Q: What does MS-B86bl give for Ba1 Mg2 N2 (No. 164) (under an applied pressure of 12 GPa)?
A: The volume is 14.3 A^3/atom.

Task: estimate the HSE06+D3(BJ) result for 2H-WSe2 (under an applied pressure of 0.5 GPa).
Answer: calculated direct band gap 1.952 eV
In experiments on WSe2 (P63/mmc) at ambient pressure, the smallest direct gap is 1.69 eV (0 K, reflectance of the A exciton).

Q: What does WC give for K1 Rb1 Te1 (No. 216)?
A: The frequency of the lowest Γ-point optical mode (negative values denote imaginary frequencies) is 87.18 cm^-1.

Task: estimate the r2SCAN result for V4 W1 Zr1 (No. 216) (under an applied pressure of 3 GPa).
Answer: lattice parameter a 7.105 Å, density ρ 8.867 g/cc, average nearest-neighbor distance ⟨dNN⟩ 2.653 Å, minimum first-shell coordination distance d_min of V 2.507 Å, maximum first-shell bond length around vanadium 2.517 Å and volume change -1.501 %

Task: estimate the LDA result for Ge1 Pd1 S4 (No. 10) (under an applied pressure of 8 GPa).
Answer: volume 16.3 A^3/atom

Task: estimate the r2SCAN+D3(BJ)-ATM result for inverse spinel MgGa2O4 (No. 74).
Answer: volume 10.0 A^3/atom

Task: estimate the r2SCAN result for IrPdGe4 (P4/mmm).
Answer: E_f -0.18 eV atom⁻¹

Q: What does HSE06 give for 8H-SiC (under an applied pressure of 5 GPa)?
A: The calculated direct band gap is 3.884 eV.
When SiC (3C, F-43m) at ambient pressure is measured, the smallest direct gap is 6.0 eV (298 K).

Q: What does PBEsol+SOC give for AlB2P2As (Imm2) (at 5 GPa) (remark: doubtful: the gap is so narrow that the bands may be crossed or inverted)?
A: The calculated VBM–CBM gap is 0.03 eV.

Task: estimate the PBEsol result for SrCu2In2 (I4/mmm) (remark: without LO-TO splitting).
Answer: highest-frequency Γ mode without LO–TO splitting 189 cm^-1

Q: What does PBEsol give for Al4 As3 P1 (No. 156)?
A: The aggregate shear-wave velocity VS is 3.409 km/s and the Debye characteristic temperature from elastic data is 402.1 K.

Q: What does optB86b-vdW+U give for CsHg2GaSe4 (I222)?
A: The volume is 31.7 A^3/atom.